* Ta2VP3 in P-6: PET-OMat-S (machine-learned potential) formation enthalpy -0.28 eV/atom
* Mg2TlGa in F-43m: PBE (remark: doubtful) average vF 9.587 10⁵ m/s
* TaMo3S6Se2 in Pm: optB86b-vdW calculated energy band gap 0.00 eV
* B1 lanthanum monotelluride: LDA single-crystal elastic constant C44 7.64 GPa, polycrystalline Poisson's ratio ν (Hill average) 0.338
* ZrSn2S6, freestanding sheet, in-plane εxx = εyy = +0.5%: PBEsol electron affinity (EA) 5.81 eV
* HfSiC2 in P63mc: PET-MAD-S 1.6 (machine-learned potential) (remark: without LO-TO splitting) highest-frequency Γ mode without LO–TO splitting 872 cm^-1
* rocksalt magnesium monosulfide in Fm-3m: PBEsol cell volume per atom 17.4 A^3/atom [experiment: volume 17.61 Å³/atom (diffraction)]
* ordered Cd0.5Hg0.5Te in P3m1, -1.2% [1-100] uniaxial strain: Stillinger-Weber (force field) cell volume per atom 33.7 A^3/atom
* ScCu2AlO4 in P-3m1: PBE conduction-band effective mass 0.59 m₀
* HfTiSe2Te2 in P3m1, -1.5% biaxial strain in the (0001) plane: r2SCAN DOS within ~0.2 eV of EF 0.252 states/eV per atom
* ordered InP0.2As0.8 in I-4, uniaxial ε_[100] = -3%, ε⊥ = 0: PBE strain energy Es 6.645 meV/atom, uniaxial normal stress (compression negative) -2.499 GPa
* TiSiC2 in P3m1, at 9 GPa: PBEsol (remark: doubtful) hole effective mass (harmonic mean over directions) 0.710 m₀
* rhombohedral elemental antimony, at 6 GPa: PBE (remark: doubtful: the k-mesh, or the interpolation on it, may be too coarse) ρλ figure of merit for c-axis transport 73.83 10⁻¹⁶ Ω m², average vF 6.853 10⁵ m/s
* V2W3 in C2/m, +3.6% uniaxial strain along [001], other dimensions held: PBEsol DOS within ~0.2 eV of EF 0.622 states/eV per atom, uniaxial normal stress (compression negative) 12.65 GPa
* NiAs-type nickel monoselenide, at 2.5 GPa: PBEsol cell volume per atom 14.5 A^3/atom [experiment: NiSe (P63/mmc) at ambient pressure: volume 15.51 Å³/atom (diffraction)]
* Pb3C2Ge in Imm2: PBE+D3(BJ) calculated energy band gap 0.00 eV
* ordered Mg0.5Zn0.5S in P-4m2: SevenNet-0 (machine-learned potential) (remark: without LO-TO splitting) highest-frequency Γ mode without LO–TO splitting 313 cm^-1
* CaFe2HfO6 in R32: PBEsol magnetic moment 0.57 μ_B/atom
* Ba4Zr3TaO12 in Im-3m: MACE-MPA-0 (machine-learned potential) cell volume per atom 15.1 A^3/atom
* Cs3ZnBr5 in I4/mcm: HSE06 calculated energy band gap 4.98 eV
* Ta2Nb2CN3 in P-6m2, under biaxial strain of +1.6% in the (0001) plane: PBE (remark: doubtful) DOS within ~0.2 eV of EF 0.396 states/eV per atom, strain energy Es 6.969 meV/atom
* ordered In0.5Ga0.5S0.25Se0.75 in P3m1: r²SCAN+D4 calculated energy band gap 0.95 eV
* wurtzite magnesium selenide in P6_3mc: r2SCAN cell volume per atom 26.3 A^3/atom
* Li3TaO4 in Pmn21: r2SCAN cell volume per atom 11.2 A^3/atom [experiment: Li3TaO4 (C2/c): volume 9.43 Å³/atom (293 K, diffraction)]